DFT results

compound; symmetry; system; functional; calculated widest DOS gap near the Fermi level EF [eV]; calculated HOMO-LUMO gap [eV]; experimental value
lanthanum yttrium oxide (LaYO3); C2/m; -; PBE; 3.884; 3.884; -
1T-tin disulfide; -; aluminum-for-tin substitution (AlSn), 1 of 9 replaced; LDA; 0.784; 0.000; SnS2 (P-3m1): band gap = 2.22 eV (single crystal, n-type, grown by chlorine vapor transport)
ordered In0.5Ga0.5Se0.75Te0.25; P3m1; neutral tellurium vacancy (VTe), simulation box of 32 atoms; PBE+D3; 0.396; 0.396; -
zincblende gallium nitride; -; -; HSE06@PBE; 2.751; 2.751; band gap = 3.27 eV (zinc-blende, approximate value)
Al4P3As; Pm; Zn substituting for Al (site 4 of 4), 25% Zn; r2SCAN; 1.782; 0.000; -
zincblende gallium arsenide; F-43m; antimony-for-arsenic substitution (SbAs), 1 of 16 replaced; HSE06@PBE; 1.123; 1.123; undoped GaAs (zincblende, F-43m): band gap = 1.42 eV (297 K, earlier measurement quoted from literature)
ordered Sc0.8Al0.2N; Immm; oxygen-for-nitrogen substitution (ON) (site 2 of 3), 10% O substitution; r2SCAN; 0.878; 0.000; -
Ge2SiN4; Cc; neutral nitrogen vacancy (VN) (site 2 of 4), simulation box of 28 atoms; r2SCAN+D3(BJ); 0.795; 0.425; -
ordered Sn0.375Si0.625; P-43m; neutral interstitial lithium atom (Li_i), simulation box of 32 atoms; mBJ; 0.886; 0.000; -
HfSn2GeO8; Cmm2; neutral oxygen vacancy (VO) (site 3 of 4), simulation box of 24 atoms; HSE06@PBE; 2.920; 2.920; -
Al3PAs2; I-4m2; nitrogen-for-phosphorus substitution (NP), 1 of 5 replaced; PBE; 1.391; 1.391; -
BeSnAs2; R3m; -; mBJ; 0.544; 0.544; -
SnSSe; C2; aluminum-for-tin substitution (AlSn) (next to 2 S and 4 Se), 1 of 8 replaced; r2SCAN; 0.658; 0.000; SnSSe (alloy, P-3m1): band gap = 1.59 eV (nanostructure, diffuse reflectance)
HfGeO4; Cmmm; -; HSE06@PBE; 3.183; 3.183; -
GeSiC2; P-4m2; Sb substituting for Ge, 1 in 8; r2SCAN+D3(BJ); 1.668; 0.000; -
ordered Cd0.4Zn0.6S0.6Se0.4; Cm; -; HSE06; 1.739; 1.739; -